Simulation summary

According to HSE, monoclinic InGaAl4P2Sb4 in Cm, no. 8 has a calculated band gap of 1.37 eV.

According to GGA-PBEsol, ZnCdSn3O8 in Cm (+1.5% uniaxial strain along [010]) has a calculated band gap of 1.22 eV.

According to DD-r²SCANH, orthorhombic AlGaO3 in Cmc21, no. 36 has a calculated band gap of 6.62 eV. Measurements on AlGaO3 (alloy, R-3c) find a band gap of 6.45 eV (film, XPS energy-loss onset).

According to DSH, Ba3Lu4O9 in R32 (+5.4% shear strain between [11-20] and [1-100]) has a calculated band gap of 6.01 eV. When unstrained Ba3Lu4O9 (R3) is measured, the band gap is 5.64 eV (powder, diffuse reflectance).

According to HSE, tetragonal Zr4TiIn in P4/mmm, no. 123 has a calculated band gap of 0.00 eV.

According to PBEsol+DMFT, hexagonal CuF3 in P6322, no. 182 (under biaxial strain of -2% in the (10-10) plane) has a calculated band gap of 4.14 eV.

According to LDA+U, trigonal SrZnBiH in P3m1, no. 156 has a calculated band gap of 0.82 eV.

According to HSE, NaInO2 in R-3m has a calculated band gap of 3.60 eV. Measurements on NaInO2 (R-3m) find a band gap of 3.9 eV (rhombohedral delafossite, powder, diffuse reflectance spectroscopy).

According to HISS, InGaSb2 in P4/nmm has a calculated band gap of 0.00 eV. Experiment gives Ga0.5In0.5Sb (alloy, F-43m) a band gap of 0.34 eV.

At the r²SCAN+SOC level, tetragonal Ca4La4IrRu in I4/mmm, no. 139 (+1% (001) biaxial strain, out-of-plane dimension fixed) shows a calculated band gap of 0.00 eV.

At the r²SCAN+SOC level, tetragonal La2SnSe in P4/mmm, no. 123 shows a calculated band gap of 0.00 eV.

According to HSE, rhombohedral ordered Ga0.4Al0.6P0.2Sb0.8 in R3m, no. 160 ([0001]–[11-20] shear strain: +3%) has a calculated band gap of 0.65 eV.

At the HSE level, tetragonal Ti2SiC in P4/mmm, no. 123 (ε = +1% along [100], all other strain components zero) shows a calculated band gap of 0.00 eV.

At the rMS-RPBEl level, tetragonal AgAl3As2Se2 in P-4m2, no. 115 shows a calculated band gap of 1.44 eV.

At the optB88-vdW level, monoclinic NO2 (at 6 GPa) shows a calculated band gap of 2.33 eV.

At the rSCAN level, LaCuSb in P63mc (on the lattice of LaPtSb) shows a calculated band gap of 0.00 eV.

According to RS-DDH, chalcopyrite CuBSe2 in I-42d (+3% uniaxial strain along [110], other dimensions held) has a calculated band gap of 2.26 eV.

At the HSE level, trigonal Ga2Al2N3P in P3m1, no. 156 (+2.4% uniaxial deformation along [1-100]) shows a calculated band gap of 0.00 eV.

At the HSE level, monoclinic AlGa3N3Sb in Cm, no. 8 shows a calculated band gap of 0.00 eV.

According to PBEsol+DMFT, tetragonal MoPt2 in I4/mmm, no. 139 has a calculated band gap of 0.00 eV.

At the GW (G₀W₀@PBEsol) level, tetragonal Li3PS4 in I-42m, no. 121 shows a calculated band gap of 4.66 eV.

At the PBEsol+D3 level, LuAs2O4Cl in P4/mmm (on the lattice of LuSb2O4Cl) shows a calculated band gap of 0.51 eV.

According to HSE, tetragonal AuAg2In in P4/mmm, no. 123 has a calculated band gap of 0.00 eV.

At the TPSSh level, trigonal HfRuBr6 in P-31m, no. 162 shows a calculated band gap of 2.62 eV.

According to HSE, GaAl3N3Sb in Amm2 has a calculated band gap of 0.00 eV.

According to GGA-PBEsol, AlLaRu2Ge2 in P4mm has a calculated band gap of 0.00 eV.

At the mBJ level, rutile TiO2 in P42/mnm shows a calculated band gap of 2.69 eV. As measured, TiO2 (P42/mnm) has a band gap of 3.0 eV (rutile).

At the HSE level, trigonal Li2SiF6 in P-31m, no. 162 shows a calculated band gap of 11.20 eV.

At the HSE06+D3(BJ) level, trigonal In5GaSe3S3 in P3m1, no. 156 (+2.25% (0001) biaxial strain, out-of-plane dimension fixed) shows a calculated band gap of 1.01 eV.

According to mBEEF, cubic Co3NiRu4 in Im-3m, no. 229 has a calculated band gap of 0.00 eV.

At the r²SCAN level, zincblende CdSe (under biaxial strain of +1.2% in the (110) plane) shows a calculated band gap of 0.93 eV. When unstrained CdSe (sphalerite, F-43m) is measured, the band gap is 1.7 eV (300 K, direct).

According to HSEsol, LiScIrSb in F-43m has a calculated band gap of 1.32 eV.